Calculated properties

When tetragonal HfTiN (P4/nmm) (in the HfCrN lattice) is calculated with GGA-PBEsol (remark: doubtful), the arithmetic mean of the Voigt and Reuss shear moduli is 133.7 GPa, the polycrystalline Young's modulus (Hill) is 347.7 GPa, the elastic stiffness coefficient c33 is 367.7 GPa, the ν_VRH is 0.300, the v_L (polycrystal) is 6.392 km s⁻¹ and the transverse wave speed c_T in a polycrystalline solid is 3.417 km s⁻¹.

We ran GGA-PBEsol on monoclinic KLiTeBr₄Cl₂ (C2) and found that its softest optical mode frequency at q = 0 (negative if unstable) is 31.67 cm⁻¹.

We ran PET-OMat-S (machine-learned potential) on CaTiPb2O6 (P4mm) (+0.75% biaxial strain in the (001) plane) (remark: doubtful: it relaxed to a cell whose proportions differ from the given one's by over 8%) and found that its volume is 15.1 Å³ per atom.

We ran HSE on cubic TiGe (P2₁3) and found that its calculated band gap is 0.00 eV.

When monoclinic Zr₂NiS₄ (Cm) is calculated with HSE, the calculated band gap is 0.79 eV.

When trigonal TaW₃S₇Se (P3m1) is calculated with r2SCAN+D3(BJ), the volume is 18.6 Å³ per atom.

We ran r2SCAN+rVV10 on trigonal Ir₂TeSeF₂ (P3m1) (ordered, space group P3m1, 25% unlike pairs) and found that its volume is 17.5 Å³ per atom.

When KHgBr3 (Pm-3m) is calculated with GGA-PBEsol, the DOS within ~0.2 eV of E_F is 0.170 states/eV per atom, the arithmetic mean of the Voigt and Reuss shear moduli is 8.24 GPa, the polycrystalline Young's modulus (Hill) is 22.57 GPa, the elastic stiffness coefficient c11 is 46.38 GPa, the elastic stiffness coefficient c12 is 20.23 GPa and the elastic stiffness coefficient c44 is 5.99 GPa.

When hexagonal Zr₆GeSb₂ (P-62c) is calculated with LDA (remark: doubtful: it includes the strain energy of another functional's geometry), the formation energy per atom is -0.66 eV per atom.

We ran GGA-PBEsol on rhombohedral CdInSbTe (R3m) and found that its elastic stiffness coefficient c44 is 15.15 GPa, its ν_VRH is 0.316, its v_L (polycrystal) is 3.373 km s⁻¹, its transverse wave speed c_T in a polycrystalline solid is 1.750 km s⁻¹ and its Θ_D (elastic) is 179.1 K.

We ran HSE on tetragonal Cu₉Zn₂Ge (P4/mmm) and found that its DOS within ~0.4 eV of E_F is 0.204 states/eV per atom.

We ran WC on cubic Sr₆In₂O (Fm-3m) and found that its calculated band gap is 0.00 eV.

We ran GGA-PBEsol on NpNi2Sn2 (I4/mmm) and found that its formation energy per atom is -0.01 eV per atom.

We ran HSE on orthorhombic LuScNb₂Si₂ (Ima2) (remark: doubtful: it includes the strain energy of another functional's geometry) and found that its formation energy per atom is -0.72 eV per atom.

We ran r²SCAN on rhombohedral K₃Ag₃SbAs (R3m) (at 1.5 gigapascals) and found that its absorption edge at α = 10 μm⁻¹ is 1.894 eV, its reflectivity at 589 nm is 36.94 %, its real part of the complex refractive index at 589 nm is 3.953, its extinction coefficient at 589 nm is 0.735, its real part of the complex refractive index at 193 nm is 1.053 and its extinction coefficient at 193 nm is 1.174.

When tetragonal Hf₂NbSb (P4/mmm) is calculated with RPA@r2SCAN, the formation energy per atom is -0.38 eV per atom.

We ran GGA-PBEsol on AlB2-type MnB2 (P6/mmm) (remark: not the ground state) and found that its net spin moment is 0.57 μB/atom. When it is measured, the saturation moment per atom is 0.19 μB (per Mn atom, corrected for Mn3B4 impurity).

We ran r²SCAN on tetragonal AuGaS₂ (P4₂/m) (in the AuAlS₂ lattice) and found that its calculated lowest direct bandgap is 3.345 eV.

When tetragonal CaPdPtGe₂ (I-4m2) is calculated with HSE, the incompressibility is 100 GPa.

We ran LDA on monoclinic HfZr₂VSe₈ (P2/m) and found that its net spin moment is 0.09 μB/atom.

When hexagonal Cu₆In₂BiSb (P-6m2) is calculated with LDA, the formation energy per atom is 0.17 eV per atom.

We ran r2SCAN+rVV10 on trigonal Nb₂Sn₃S₂Se₈ (P3m1) and found that its unit cell dimension a is 3.677 Å, its unit-cell edge length c is 30.88 Å, its theoretical density is 5.685 g/cm^3 and its average nearest-neighbor distance is 2.633 Å.

When KNbO3 (Pm-3m) is calculated with HSE, the volume is 12.6 Å³ per atom. In experiments on KNbO3 (P4mm), the volume is 12.98 Å³/atom (diffraction).

When monoclinic ordered GeTe₀.₅S₁.₅ (C2) (uniaxial [010] strain of +0.5%) is calculated with HSE, the calculated lowest direct bandgap is 2.789 eV and the median optical transition energy E_med is 6.155 eV.